Computed values

- C40 NbSi2 in P6222, (0001) surface, 4.4 Å film: LDA near-Fermi-level density of states (DOS, window half-width ≈ 0.2 eV) 0.765 states/eV per atom
- Hf3TiN4 in Pm-3m, cubic, titanium-site zirconium, 1 in 4: AM05 near-Fermi-level density of states (DOS, window half-width ≈ 0.4 eV) 0.352 states/eV per atom
- Li4ZnCd3As4 in P-43m: PET-OMAD-S (machine-learned potential) arithmetic mean of the Voigt and Reuss shear moduli 32.79 GPa, Hill Young's modulus E_H 81.24 GPa, highest phonon frequency at q = 0 for the cell used in the calculation 321.2 1/cm, excess enthalpy over a mechanical mixture of F-43m LiCdAs and F-43m LiZnAs 4.020 meV per atom, Hill-averaged Poisson ratio 0.239, polycrystalline longitudinal sound velocity 4.278 km s⁻¹
- MgZnO2 in R-3m, rhombohedral, neutral missing zinc atom, 32-atom cell: vdW-DF-C09 net magnetic moment of the simulation cell (spin only) 1.979 Bohr magnetons, maximum atom-resolved spin moment 0.287 Bohr magnetons
- Mg4TeS3 in Pm-3m, cubic: PBEsol CBM effective mass 0.29 m₀
- LaTaO4 in C2/c: PBE0@PBE computed minimum direct energy gap 6.795 eV
- TaWS4 in P-6m2, Sb substituting for Ta, 1 in 4: LDA (remark: doubtful) near-Fermi-level density of states (DOS, window half-width ≈ 0.4 eV) 0.220 states/eV per atom
- beta-Si3N4 in P6_3/m, hexagonal, nitrogen-site oxygen (site 2 of 2), 1 in 16: PBE (remark: doubtful) substitution energy E_sub 1.07 eV
- CoCl2, cobalt-site lithium in a sheet, 14.3% Li: PBEsol computed max. energy gap near E_F 0.908 eV, computed HOMO-LUMO energy gap ΔE_HL 0.000 eV
- Sc2AlN3 in Immm, orthorhombic, neutral missing nitrogen atom (site 2 of 2), 30-atom cell, from the pure elements: PBE E_form 3.34 eV
- Ba3SrSi4N8 in Cm: PBEsol directionally averaged hole effective mass (harmonic mean) 0.777 m₀, excess enthalpy over a mechanical mixture of Cmce BaSiN2 and Cmce SrSiN2 9.038 meV per atom
- YScAl2N4 in Pmmm: r2SCAN directionally averaged hole effective mass (harmonic mean) 0.391 m₀
- Y2AlSnGe2, (100) thin film, about 10 Å thick (on the ordered crystal's own axes), with La for the outermost Y: LDA work function Φ 2.80 eV
- GaAlP2 in R3m, rhombohedral, neutral missing phosphorus atom (next to 3 Al and 1 Ga), 28-atom cell: PBE average outward relaxation of the first-neighbor shell around the defect -0.184 Å, max. displacement of host atoms 0.205 Å
- SnSi5 in P3m1: PBE0 (remark: doubtful) computed max. energy gap near E_F 1.306 eV, computed HOMO-LUMO energy gap ΔE_HL 1.306 eV
- Hf2CN in P-1, Ti substituting for Hf (next to 2 C and 4 N), 1 in 16: r2SCAN lattice parameter a 3.236 Å, lattice parameter b 5.591 Å, cell length c 5.600 Å, ⟨d⟩ from the doped site to its 6 NNs 2.259 Å, change in average atomic volume -0.940 %
- marcasite-type FeSe2 in Pnnm, orthorhombic: r2SCAN computed max. energy gap near E_F 0.749 eV, computed HOMO-LUMO energy gap ΔE_HL 0.749 eV; vs observed: band gap 1.0 eV (orthorhombic)
- wurtzite ZnTe in P63mc, (10-10) surface, 11.1 Å film: HSE06@PBE VBM depth below vacuum 5.61 eV; vs observed: ZnTe (F-43m): ionisation energy 5.79 eV
- Bi2Sb2S3Te3 in Cm, monoclinic: LDA ΔE_f -0.21 eV atom⁻¹
- TaSe2 in P63/mmc, sheet, 2 layers: optB88-vdW energy of cleavage 0.43 J m⁻²
- alpha-PbO2-type SnO2: MACE-MPA-0 (machine-learned potential) mean atomic volume 12.3 Å3/atom; vs observed: SnO2 (P42/mnm): volume 11.92 Å³/atom (diffraction)
- FeSb(10-10) surface in P6_3/mmc, hexagonal, 10.3 Å film: PBE (remark: doubtful: it includes the strain energy of another functional's geometry) specific surface energy 1.17 J m⁻²
- Zn2SnO4 in Pbam, orthorhombic: PBE computed band gap 1.28 eV
- CdF2, (111) thin film, about 10 Å thick, with Br for the outermost F: PBE electron affinity (EA) 5.06 eV
- zinc-blende GaAs in F-43m, (110) surface, 4.0 Å film: PBEsol mean NN distance 2.410 Å, film thickness measured between the outermost atomic centers 2.523 Å, shortest nearest-neighbor distance 2.410 Å
- Ag5CuSn2 in Pm, monoclinic, silver-site gold (site 1 of 5), 1 in 20: SevenNet-l3i5 (machine-learned potential) substitution energy E_sub -0.15 eV
- WMoS2Se2 in Cm, monoclinic, freestanding sheet, 2 layers: PBE+D3(BJ) (remark: doubtful) CBM effective mass 0.60 m₀
- Ga2AlPAs2 in P3m1, trigonal: HSE06@PBE computed band gap 1.90 eV
- Bi2OSe2, neutral missing selenium atom (4-fold site) in a sheet, 20-atom cell, from the pure elements: r2SCAN (remark: doubtful: it includes the strain energy of another functional's geometry) E_form 1.13 eV
- W3Mo2 in I4/mmm, tetragonal, molybdenum-site chromium, 1 in 10: PBEsol lattice parameter a 3.136 Å, cell length c 15.66 Å, ⟨d⟩ from the doped site to its 8 NNs 2.687 Å, change in average atomic volume -0.921 %
- CdZnSe2 in P-4m2, tetragonal, neutral missing selenium atom, under +3% of biaxial strain in the (001) plane, 32-atom cell: HSE06@PBE computed max. energy gap near E_F 1.824 eV, computed HOMO-LUMO energy gap ΔE_HL 1.824 eV; vs observed: undoped CdZnSe2 (alloy, F-43m): band gap 2.1 eV (experimental value quoted from Adachi's 2009 compilation)
- CaCdF4(101) surface in P4/mmm, tetragonal, 9.5 Å film: PBE specific surface energy 0.34 J m⁻²